First-principles data

Sn2SiGe2 [R3m, rhombohedral] was studied in TM, where its density of states N(E) averaged over approximately E_F ± 0.2 eV equals 0.108 states/eV per atom.

La2PdZnO6 [R-3, rhombohedral] was studied in ωB97X, where its calculated minimum direct energy gap equals 8.142 eV.

Within PET-OMat-S+D3(BJ) (machine-learned potential), NaBaZnSb [F-43m] (on the lattice of NaBaHgSb) is found to have a longitudinal acoustic velocity (polycrystalline average) of 2.881 km s⁻¹, a shear sound speed (polycrystalline) of 1.525 km s⁻¹ and a Debye temperature from elastic constants of 160.6 K.

Hf4AuZnC2 [P-6m2] was studied in TM, where its heat of formation equals -0.7 eV atom⁻¹.

Within PET-OMat-S (machine-learned potential), AuPd2In2 [I4mm, tetragonal] is found to have a heat of formation of -0.2 eV atom⁻¹.

Measurements on unstrained CdSnAs2 (I-42d) find a band gap of 0.26 eV. Within HSE, chalcopyrite CdSnAs2 [I-42d] (+1.5% biaxial strain in the (110) plane) is found to have a calculated band gap of 0.2 eV.

CuSiSbS [R3m, rhombohedral] was studied in GGA-PBEsol, where its median of the energy distribution of optical transitions equals 3.306 eV.

Within HSE, Zr2WAl2 [P4/mbm, tetragonal] is found to have an elastic modulus C33 of 212.6 GPa, an elastic modulus C44 of 120.3 GPa, a Poisson's ratio ν_H in the Hill approximation of 0.248, a longitudinal acoustic velocity (polycrystalline average) of 5.906 km s⁻¹, a shear sound speed (polycrystalline) of 3.418 km s⁻¹ and a Debye temperature from elastic constants of 428.1 K.

Within BKS (force field), fluorite-type silica is found to have a relative energy E_rel (reference: P1 structure) of 586.0 meV/atom.

WTeO6 [P4/mmm, tetragonal] was studied in r²SCAN (remark: doubtful: the gap is so narrow that the bands may be crossed or inverted), where its calculated band gap equals 0.1 eV.

Within r²SCAN, Y3Sc2SiTe5 [C2/m, monoclinic] (+1.6% biaxial strain in the (010) plane) is found to have a lattice parameter a of 13.75 angstrom, a lattice parameter b of 5.968 angstrom, a unit cell dimension c of 8.626 angstrom, a density ρ of 5.066 g/cm³, an average nearest-neighbour interatomic distance of 2.916 angstrom and a minimum distance from Si to its nearest neighbors of 2.774 angstrom.

When YGa2 (P6/mmm) is measured, the band gap is 0 eV (C32, a metal, no gap). YGa2 [P6/mmm] was studied in PBEsol+SOC, where its calculated band gap equals 0.0 eV.

Sn2GeSe6 [P-3m1, trigonal] was studied in r2SCAN+rVV10, where its heat of formation equals -0.3 eV atom⁻¹.

Experimentally, CuCNS (R3m) has a band gap of 3.6 eV (beta, hexagonal (rhombohedral), powder, UV-visible absorption). β-CuCNS [R3m, rhombohedral] was studied in HSEsol, where its calculated band gap equals 3.4 eV.

Within PET-OMat-S (machine-learned potential), Cd2Cu4S5Se [P3m1, trigonal] is found to have a heat of formation of -0.3 eV atom⁻¹.

Within v2-sregTM, Ti2SiCrC4 [P3m1] is found to have a density of states N(E) averaged over approximately E_F ± 0.2 eV of 0.192 states/eV per atom, a spin polarization near E_F of -19.96 % and a highest spin magnetic moment among all atomic sites of 1.888 μ_B.

Within r2SCAN+D3(BJ), TiNb3SSe7 [P3m1, trigonal] is found to have a heat of formation of -1.1 eV atom⁻¹.

Nb2MoNi [P4/mmm, tetragonal] was studied in r²SCAN, where its density of states N(E) averaged over approximately E_F ± 0.2 eV equals 0.928 states/eV per atom, its Fermi-surface average of v_F equals 3.299 10⁵ m/s, its G_Hill equals 60.10 GPa, its Hill Young's modulus E_H equals 164.5 GPa, its elastic modulus C11 equals 340.4 GPa and its elastic modulus C12 equals 169.0 GPa.

Within r²SCAN, Nb2RuPt3Si4 [P-4m2, tetragonal] (at 15 GPa) is found to have a density of states N(E) averaged over approximately E_F ± 0.2 eV of 0.442 states/eV per atom.

Mo2V2C3 [R3m, rhombohedral] was studied in GGA-PBEsol, where its volume equals 10 Å³/atom.

Measurements on Pd (Fm-3m) find a volume of 14.71 Å³/atom (diffraction). dhcp palladium was studied in MEAM (force field), where its volume equals 15 Å³/atom.

Pb3Zn2Sn3S8 [Cm, monoclinic] was studied in GGA-PBEsol, where its heat of formation equals -0.5 eV atom⁻¹.

Sn2Ge2Si3 [R3m, rhombohedral] was studied in SCAN, where its heat of formation equals 0.1 eV atom⁻¹.

CaMgAl2O5 [Cm, monoclinic] was studied in GGA-PBEsol (remark: doubtful), where its directionally averaged hole effective mass (harmonic mean) equals 1.362 m_0.